According to MACE-MPA-0 (machine-learned potential), MoPb2 in P6422 (-2.25% uniaxial strain along [1-100]) has an energy relative to the unstrained cell of 2.680 meV/atom and a uniaxial stress, positive in tension of -1.824 GPa.
At the HSE06@PBE level, β-quartz silicon(IV) oxide (sheared by +2.4% between the [0001] and [11-20] axes) shows a computed smallest direct gap of 7.629 eV. In experiments on unstrained SiO2 (P42/mnm), the optical gap is 8.75 eV (single crystal, 290 K, optical absorption threshold).
According to DFT (PBE), ClCu3S3Te in R3m (-0.5% (11-20) biaxial strain) has a lattice constant a of 7.421 Å, a lattice constant c of 10.27 Å, a density of 4.556 g/cm³, a mean distance to the nearest neighbour of 2.327 Å, a shortest distance from Cu to its first shell of neighbours of 2.282 Å and a longest distance from Cu to its first shell of neighbours of 2.472 Å. As measured, unstrained ClCu3S3Te (R3m) has a = 7.35, c = 10.387 Å (diffraction).
According to DFT (PBEsol), the calcium palladium fluoride CaPdF4 in I4/mcm (remark: doubtful) has a hole mass (harmonic mean over directions) of 4.242 m_e.
At the PET-MAD-S 1.6 (machine-learned potential) level, AlInN4ScY in Cm (under uniaxial strain of +2.4% in the [001] direction) shows a volume of 12 Å³/atom.
According to Stillinger-Weber (force field), CdS3Se3Zn5 in Cm (-0.5% (001) biaxial strain) has an energy relative to the unstrained cell of 0.416 meV/atom and a mean in-plane stress, positive in tension of -0.605 GPa.
According to DFT (PBEsol), SnSi4C5 in P3m1 (+4.5% uniaxial strain along [11-20]) (remark: without LO-TO splitting) has a highest zone-center phonon of 901 cm-1.
According to DFT (PBEsol), the manganese nickel phosphide MnNiP in P-62m (+0.8% (10-10) biaxial strain) has a density of states within about 0.2 eV of the Fermi level of 0.608 states/eV per atom, a spin polarisation near the Fermi level of -63.78 %, a largest spin moment on one atom of 2.291 μB, an energy relative to the unstrained cell of 1.302 meV/atom and a mean in-plane stress, positive in tension of 2.522 GPa.
According to rev-vdW-DF2, PdSSe in Pca21 (under uniaxial strain of +1.5% in the [010] direction) has a volume of 20 Å³/atom.
According to DFT (PBEsol), fluorite titanium(IV) oxide in Fm-3m has an energy relative to the P21/c structure of 226.2 meV/atom.
At the DFT (PBE) level, A7 elemental antimony (1.5 GPa) shows a lowest optical phonon at the zone centre (negative if imaginary) of 93.29 cm⁻¹.
According to DFT (PBEsol), AuBiS2 in P3m1 has a computed band gap of 0.0 eV.
At the DFT (PBEsol) level, the lanthanum titanium gallium oxide La2TiGaO6 in P4/mmm shows a lattice constant a of 3.887 Å, a lattice constant c of 7.793 Å, a density of 6.930 g/cm³, a mean distance to the nearest neighbour of 2.096 Å, a shortest distance from Ti to its first shell of neighbours of 1.943 Å and a longest distance from Ti to its first shell of neighbours of 1.969 Å.
According to DFT (r2SCAN), the thorium cobalt germanide ThCo2Ge2 in P4/nmm (magnetic moments reversed on every other (110) plane) (remark: doubtful) has a largest spin moment on one atom of 0.853 μB.
According to PET-OMAD-S+D3(BJ) (machine-learned potential), potassium metatantalate in Pm-3m has a volume of 12 Å³/atom. Experimentally, KTaO3 (Pm-3m) has a volume of 12.69 Å³/atom (298 K, diffraction).
According to B3LYP, zinc-blende CdSe in F-43m (+1.5% uniaxial strain along [001]) has a computed band gap of 1.5 eV. In experiments on unstrained CdSe (sphalerite, F-43m), the band gap is 1.7 eV (300 K, direct).